Computed values

1. LuNi2Si2 [I4/mmm], -2% biaxial strain in the (001) plane: PET-MAD-S 1.6 (machine-learned potential) lowest optical phonon at the zone centre (negative if imaginary) 133.7 cm⁻¹
2. F3 Li2 Mn1 O1 [C2/m]: PBE+U lattice constant a 10.15 Å, lattice constant b 6.025 Å, lattice constant c 5.938 Å, β of the conventional cell 124.3 °
3. niobium [Fm-3m]: r2SCAN volume 18.7 Å³ per atom [expt.: Nb (Im-3m): volume 18.07 Å³/atom (diffraction)]
4. Ag1 Cs1 F3 [I4/mcm], -3.6% biaxial strain in the (100) plane: r2SCAN density of states within about 0.2 eV of the Fermi level 0.202 states/eV per atom, energy relative to the unstrained cell 15.43 meV/atom, mean in-plane stress, positive in tension -3.857 GPa